{"formula": "Mg17Ni18RhO36", "sg": "P-1", "xc": "r2SCAN+U", "average volume per atom [Å³/atom]": 9}
{"formula": "KNdTeSe", "sg": "R3m, rhombohedral", "xc": "r2SCAN+rVV10", "average volume per atom [Å³/atom]": 34}
{"formula": "WTeO6", "sg": "R-3, rhombohedral", "xc": "r2SCAN+U", "average volume per atom [Å³/atom]": 12}
{"formula": "PdSiTe", "sg": "P213", "xc": "r²SCAN", "average volume per atom [Å³/atom]": 20}
{"formula": "Rh6InAl4Sn", "sg": "Amm2, orthorhombic", "xc": "r²SCAN", "average volume per atom [Å³/atom]": 15}
{"formula": "AgPN2", "sg": "I-42d", "xc": "r²SCAN", "average volume per atom [Å³/atom]": 11}
{"formula": "Li2VO3", "sg": "C2/m", "xc": "r2SCAN+U", "average volume per atom [Å³/atom]": 9}
{"formula": "Bi4AuMo2ReO16", "sg": "P1", "xc": "r²SCAN", "average volume per atom [Å³/atom]": 15}
{"formula": "NASICON-type NaMo2(PO4)3", "xc": "r2SCAN+rVV10", "average volume per atom [Å³/atom]": 13, "observed": "volume = 13.14 Å³/atom (diffraction)"}
{"formula": "Ag2MnTeO6", "sg": "P-31c", "xc": "HSE06+D3", "average volume per atom [Å³/atom]": 12}
{"formula": "BiPaO4", "sg": "I41/amd", "xc": "r²SCAN", "average volume per atom [Å³/atom]": 14}
{"formula": "gallium sesquisulfide", "sg": "C2/m, monoclinic", "xc": "r²SCAN", "average volume per atom [Å³/atom]": 19, "observed": "Ga2S3 (Cc): volume = 21.34 Å³/atom (294 K, diffraction)"}
{"formula": "Ir8As8Te3Se5", "sg": "P1", "xc": "r2SCAN+rVV10", "average volume per atom [Å³/atom]": 19}
{"formula": "Hg2In3AlSn2P8", "sg": "P-4, tetragonal", "xc": "r2SCAN+rVV10", "average volume per atom [Å³/atom]": 25}
{"formula": "double perovskite strontium aluminum tantalate", "sg": "Fm-3m, cubic", "xc": "PBEsol", "average volume per atom [Å³/atom]": 12}
{"formula": "Sc7GaN7", "sg": "P4/mmm, tetragonal", "xc": "r²SCAN", "average volume per atom [Å³/atom]": 12}
{"formula": "Ni2RhCu", "sg": "P4/mmm", "xc": "r²SCAN", "average volume per atom [Å³/atom]": 12}
{"formula": "Cu3Al", "sg": "I4/mmm, tetragonal", "xc": "r²SCAN", "average volume per atom [Å³/atom]": 12}
{"formula": "MgBe3Te4", "sg": "I-42m, tetragonal", "xc": "r2SCAN+rVV10", "average volume per atom [Å³/atom]": 25}
{"formula": "TaIrPd2", "sg": "I4/mmm, tetragonal", "xc": "r²SCAN", "average volume per atom [Å³/atom]": 15}
{"formula": "Li2Zn6Al15TaO32", "sg": "R-3m, rhombohedral", "xc": "r²SCAN", "average volume per atom [Å³/atom]": 10}
{"formula": "FeNi3", "sg": "P63/mmc", "xc": "r²SCAN", "average volume per atom [Å³/atom]": 11, "observed": "FeNi3 (Pm-3m): volume = 11.14 Å³/atom (diffraction)"}
{"formula": "LaBi3S8", "sg": "Cm, monoclinic", "xc": "vdW-DF-cx", "average volume per atom [Å³/atom]": 24}
{"formula": "KNbO2", "sg": "P-6m2", "xc": "r2SCAN+rVV10", "average volume per atom [Å³/atom]": 12}
{"formula": "Na2MgAl10O16F2", "sg": "P3m1, trigonal", "xc": "r²SCAN", "average volume per atom [Å³/atom]": 11}
{"formula": "LaYAl2O6", "sg": "Pmn21", "xc": "r²SCAN", "average volume per atom [Å³/atom]": 11}
{"formula": "KLa2AlSe5", "sg": "I4/mcm", "xc": "r2SCANh", "average volume per atom [Å³/atom]": 28}
{"formula": "CsRbTlAlS4", "sg": "C2", "xc": "r²SCAN", "average volume per atom [Å³/atom]": 32}
{"formula": "ordered Mg0.25Zn0.75Se", "sg": "I-42m, tetragonal", "xc": "r2SCAN+rVV10", "average volume per atom [Å³/atom]": 23}
{"formula": "Sc2SnO", "sg": "Pnma, orthorhombic", "xc": "r²SCAN", "average volume per atom [Å³/atom]": 19}
{"formula": "Ti2Si2PSe", "sg": "P2_1/m, monoclinic", "xc": "r²SCAN", "average volume per atom [Å³/atom]": 15}
{"formula": "LiAl2SiB3O10", "sg": "P-1, triclinic", "case": "spin-unpolarized", "xc": "r²SCAN", "average volume per atom [Å³/atom]": 8}